DFT results

Sc₂Si (space group Cmcm), on the lattice of Y2Si / HSE06 / calculated electronic band gap: 0.0 eV
Sr₄SeTe₃ (space group Cmmm) / WC / calculated smallest valence-to-conduction band gap at the same k-point: 1.914 eV
TaIr₂Cu (space group P4/mmm) / SevenNet-l3i5 (machine-learned potential) / G_Hill: 77.38 GPa / Young's modulus E in the Hill approximation: 212.5 GPa / C11: 386.2 GPa / C12: 178.6 GPa / C13: 259.5 GPa / C33: 359.0 GPa
Ag₂ZnSiSe₂S₂ (space group Pc) / SCAN (remark: doubtful: it includes the strain energy of another functional's geometry) / energy of mixing ΔE_mix (reference states: Ag₂ZnSiS₄ and Ag₂ZnSiSe₄, both in space group Pmn21): 2.106 meV atom⁻¹
In2Al3AsSb4 (space group R3m) / PET-OMAD-S (machine-learned potential) (remark: without LO-TO splitting) / highest-frequency Γ mode without LO–TO splitting: 322 cm⁻¹
CaPb₂BrCl₅ (space group Cm) / TASK / m_h* (harmonic average over directions): 2.645 m₀
SiGe (space group R3m) / PBEsol / frequency of the lowest Γ-point optical mode (negative values denote imaginary frequencies): 44.68 cm⁻¹ / lattice thermal conductivity at 300 K, averaged over x, y and z: 79.87 W/(m·K) / lattice contribution to the thermal conductivity normal to the c axis at 300 K: 88.20 W/(m·K) / lattice thermal conductivity in the c direction at 300 K: 63.20 W/(m·K) / mean κ_lat of the monoisotopic crystal at T = 300 K: 103.8 W/(m·K)
Ba₂VO₄ (space group I4/mmm) / PET-OMat-S (machine-learned potential) (remark: without LO-TO splitting) / highest-frequency Γ mode without LO–TO splitting: 549 cm⁻¹
BaMgZnGa₂ (space group F222) / HSE06 / calculated electronic band gap: 0.0 eV
Mo₃HfCN₃ (space group P4mm) / r²SCAN / mass density: 10.19 g/cm3 / mean nearest-neighbor separation: 2.156 Å / lattice constant a: 3.054 Å / c-axis lattice parameter: 9.092 Å / Mo-site bond length averaged over the 6 nearest neighbours: 2.211 Å
AuInSb2 (space group Pmm2) / r²SCAN / N(E) within ~0.2 eV of E_F: 0.437 states/eV per atom / mean carrier speed at the Fermi energy: 8.584 10⁵ m/s / Drude plasma energy ħω_p averaged over directions: 7.500 eV / direction-averaged ρλ: 10.47 10⁻¹⁶ Ω m²
Hf₂ZrAlC₄ (space group Pmmm) / LDA / heat of formation: -0.5 eV atom⁻¹
Ruddlesden-Popper Sr₂TiO₄ (space group I4/mmm), +2.4% shear strain between [110] and [001] / r²SCAN+D3(BJ)-ATM / frequency of the lowest Γ-point optical mode (negative values denote imaginary frequencies): 119.7 cm⁻¹ / relative permittivity ε_r (electronic contribution, averaged over directions): 4.556 / orientationally averaged refractive index in the long-wavelength limit: 2.135 [measured: unstrained Sr2TiO4 (I4/mmm): electronic permittivity = 4.5 (powder, infrared reflectivity fit)]
wurtzite-derived Mg₂PN₃, +2% biaxial strain in the (100) plane / HSE06+BSE / exciton binding energy (lowest direct state): 0.611 eV / optical gap (lowest bright exciton): 5.128 eV / BSE refractive index at 589 nm: 2.172
Ca₂Cu (space group I4/mmm) / HISS / mean carrier speed at the Fermi energy: 5.243 10⁵ m/s
KAlSeTe (space group I2₁2₁2₁), +3.6% uniaxial strain along [010] / mBEEF / volume: 34 Å3/atom